First-principles data

| crystal | symmetry | method | remark | result | measured |
|---|---|---|---|---|---|
| SrZnOS | Cmc21 | r2SCAN shifted to the HSE06 gap | - | refractive index at long wavelengths 2.03; electronic permittivity 4.13; refractive index at 589 nm 2.10; birefringence at long wavelengths 0.126; birefringence at 589 nm 0.148; Abbe number 23 | - |
| Pd2RuSe2 | Ibam | DFT-r2SCAN | - | absorption of a small sphere in water (400 to 700 nm) 14 μm²/μm³; absorption of a small sphere in water (700 to 1350 nm) 4.8 μm²/μm³ | - |
| tetragonal Cr₂Pt₉Zn | P4/mmm | DFT-r2SCAN | metallic, and in good metals electrons carry most of the heat | bulk over shear modulus 2.60; longitudinal sound speed 4.46 km/s; transverse sound speed 2.25 km/s; mean sound speed 2.52 km/s; Debye temperature 306 K; minimum lattice thermal conductivity 0.83 W/(m K) | - |
| orthorhombic CrIr₂Al₈ | Immm | DFT-r2SCAN | - | electrons per atom (filled shells, Cr 3d) 5.5; band centre from the Fermi level (filled shells, Cr 3d) -1.86 eV; electrons per atom (filled shells, Ir 5d) 8.2; band centre from the Fermi level (filled shells, Ir 5d) -3.85 eV; electrons per atom (filled shells, Al 3p) 2.1; band centre from the Fermi level (filled shells, Al 3p) -4.59 eV | - |
| tetragonal Rb₂WMoN₄ | I-4 | DFT-r2SCAN | - | calculated band gap with spin-orbit coupling 0.00 eV | - |
| orthorhombic VWMo₄ | Cmmm | DFT-r2SCAN | - | unscreened plasma energy of free electrons 7.23 eV; least unscreened plasma energy over polarisations 7.05 eV; lowest plasmon 11.07 eV; plasmonic quality −ε1/ε2 at 633 nm 0.01; sunlight absorbed by an opaque piece 35 %; daylight through a 10 nm film 16 % | - |
| Ruddlesden-Popper Ba₃Zr₂S₇ | I4/mmm | GW (G0W0 from r2SCAN) | - | calculated least direct gap 1.93 eV; quasiparticle weight at valence top 0.74; quasiparticle weight at conduction bottom 0.77; calculated band gap with spin-orbit coupling 1.55 eV; calculated least direct gap with spin-orbit coupling 1.89 eV | Ba3Zr2S7 (P42/mnm): band gap 1.28 eV (single crystal, 295 K, photoluminescence peak) |
| trigonal CsLu(SeO₄)₂ | P-3 | DFT-r2SCAN | - | distance to the next valence band 0.00 eV | - |